According to PET-OMat-S (machine-learned potential), Ni2CoMn3P3 (space group Amm2) (remark: without LO-TO splitting) has a highest-frequency Γ mode without LO–TO splitting of 402 cm⁻¹. According to Stillinger-Weber (force field), HgZnS2 (space group R3m) (remark: without LO-TO splitting) has a highest-frequency Γ mode without LO–TO splitting of 450 cm⁻¹. According to MACE-MPA-0 (machine-learned potential), GaAgO2 (space group P3m1) (remark: without LO-TO splitting) has a highest-frequency Γ mode without LO–TO splitting of 713 cm⁻¹. Measurements on GaAgO2 (3-layer polytype, R-3m) find a highest zone-centre phonon of 674 cm⁻¹ (powder, Raman). According to PBE+D3(BJ), 3R-WS2 (-1.5% biaxial strain parallel to (0001)) (remark: without LO-TO splitting) has a highest-frequency Γ mode without LO–TO splitting of 438 cm⁻¹. Experimentally, unstrained WS2 (P63/mmc) has a highest zone-centre phonon of 438.3 cm⁻¹ (powder, 300 K, infrared reflectance).